Calculated properties

ZrSnS4 (P2/m)
functional: HSE06 hybrid DFT
calculated smallest direct gap: 1.295 eV

LiInO2 (I41/amd)
functional: HSE06@PBE
calculated smallest direct gap: 4.056 eV

zinc-blende cadmium telluride (#216)
functional: RPBE+D3
calculated smallest direct gap: 0.780 eV
lab value: band gap 1.5 eV (bulk)

monoclinic BiSbSe2Te (#10), 2D slab, 2 layers thick
functional: DFT-LDA
calculated smallest direct gap: 0.518 eV
lab value: bulk BiSbSe2Te (tetradymite solid solution, R-3m): band gap 0.3 eV (77 K, scanning tunneling spectroscopy)

In2GaAs3 (I-4m2), (100) surface, 8.4 Å film
functional: HSE03
calculated smallest direct gap: 1.385 eV

tetragonal K5Sr2As3 (potassium strontium arsenide) (#139)
functional: DFT (PBEsol)
calculated smallest direct gap: 0.263 eV

wurtzite copper(I) chloride, (10-10) surface plane, 9.9-Å-thick slab
functional: BLYP
calculated smallest direct gap: 1.294 eV
lab value: bulk CuCl (sphalerite, F-43m): band gap 3.4 eV (4.2 K, direct)

trigonal Ge2Sb2S5 (#164), 2D slab, 2 layers thick
functional: HSE06@PBE
calculated smallest direct gap: 0.811 eV

trigonal In3P2As (#156), (11-20) surface plane, 6.4-Å-thick slab
functional: HSE06@PBE
calculated smallest direct gap: 1.517 eV

trigonal lanthanum yttrium oxide (#156)
functional: DFT (PBE)
calculated smallest direct gap: 4.441 eV

delta-gallium selenide (#186)
functional: PBE+D3(BJ)
calculated smallest direct gap: 0.811 eV
lab value: GaSe (P63mc): band gap 3.5 eV (film, 1 layer, 77 K, scanning tunnelling spectroscopy)

hexagonal bismuth tellurochloride (#186), 2D slab, 2 layers thick
functional: PBE+D3(BJ)
calculated smallest direct gap: 1.117 eV
lab value: bulk BiTeCl (polar hexagonal layered, P63mc): band gap 0.7 eV (optical spectroscopy)

monoclinic SnSiO4 (#14), (010) surface plane, 9.1-Å-thick slab
functional: HSE06@PBE
calculated smallest direct gap: 3.733 eV

monoclinic Ga2TeSe (#8), 2D slab, 2 layers thick
functional: DFT-LDA
calculated smallest direct gap: 1.131 eV
lab value: GaTe0.5Se0.5 (alloy, monoclinic, C2/m): band gap 1.8 eV (nanostructure, photoluminescence)

orthorhombic germanium monosulfide (#62), 2D slab, 3 layers thick
functional: HSE06 hybrid DFT
calculated smallest direct gap: 2.050 eV
lab value: bulk GeS (Pnma): smallest direct gap 1.7 eV (single crystal, 20 K, photoreflectance)

antifluorite potassium sulfide
functional: TPSS
calculated smallest direct gap: 2.982 eV

orthorhombic CsCNS (#62), (100) surface plane, 12.3-Å-thick slab
functional: r2SCAN meta-GGA
calculated smallest direct gap: 4.884 eV

hexagonal silver chloride (#186), (10-10) surface plane, 10.9-Å-thick slab
functional: HSE06@PBE
calculated smallest direct gap: 2.761 eV
lab value: bulk AgCl (Fm-3m): smallest direct gap 5.15 eV (single crystal, direct transition at zone centre)

tetragonal lanthanum copper oxysulfide (#129), (100) surface plane, 7.9-Å-thick slab
functional: HSE06 hybrid DFT
calculated smallest direct gap: 2.882 eV
lab value: bulk LaCuOS (P4/nmm): band gap 3.1 eV

alpha-cadmium sulfate, (100) surface plane, 9.8-Å-thick slab
functional: r2SCANh+D4
calculated smallest direct gap: 4.995 eV

tetragonal AlInN2 (aluminum indium nitride) (#123), (110) surface plane, 6.6-Å-thick slab
functional: DFT (PBEsol)
calculated smallest direct gap: 1.499 eV
lab value: Al0.5In0.5N (alloy, wurtzite, P63mc): optical gap 2.56 eV (film, sputtered on sapphire, degenerate n-type 10^20-10^21 cm-3, Burstein-Moss shifted)

ilmenite-type magnesium metagermanate (#148), (11-20) surface plane, 9.9-Å-thick slab
functional: HSE06@PBE
calculated smallest direct gap: 4.364 eV
lab value: bulk MgGeO3 (Pbca): optical gap 5.68 eV (polycrystal, 295 K, diffuse reflectance)

orthorhombic Ga3PAs2 (#44), (100) surface plane, 5.9-Å-thick slab
functional: HSE06@PBE
calculated smallest direct gap: 1.392 eV

rhombohedral alumina (#160)
functional: r2SCAN meta-GGA
calculated smallest direct gap: 5.065 eV
lab value: Al2O3 (R-3c): band gap 8.8 eV

monoclinic BiSb3Se2Te4 (#8)
functional: PBE0@PBE
remark: doubtful: the step to a band edge, which was taken from another method's bands, may not hold here
calculated smallest direct gap: 0.261 eV

trigonal Ge3SSeTe (#156)
functional: DFT-LDA
calculated smallest direct gap: 0.509 eV

tetragonal AgO4I (#121), (100) surface plane, 5.2-Å-thick slab
functional: HSE06 hybrid DFT
calculated smallest direct gap: 2.600 eV

trigonal GaAlTe2 (gallium aluminum telluride) (#156), 2D slab, 3 layers thick
functional: HSE06@PBE
calculated smallest direct gap: 2.092 eV

magnesium titanate, (0001)-oriented film, thickness ~9 Å, Sn replacing the outermost Ti atoms
functional: HSE06 hybrid DFT
calculated smallest direct gap: 3.591 eV

orthorhombic MgCd2S3 (magnesium cadmium sulfide) (#44), (010) surface plane, 18.4-Å-thick slab
functional: r2SCAN meta-GGA
calculated smallest direct gap: 2.377 eV

orthorhombic MgZnO2 (magnesium zinc oxide) (#26), (010) surface plane, 16.8-Å-thick slab
functional: optB86b-vdW
calculated smallest direct gap: 1.690 eV
lab value: MgZnO2 (alloy, P63mc): band gap 4.5 eV (film)

monoclinic GaAlAs2 (gallium aluminum arsenide) (#8)
functional: DFT-LDA
calculated smallest direct gap: 0.959 eV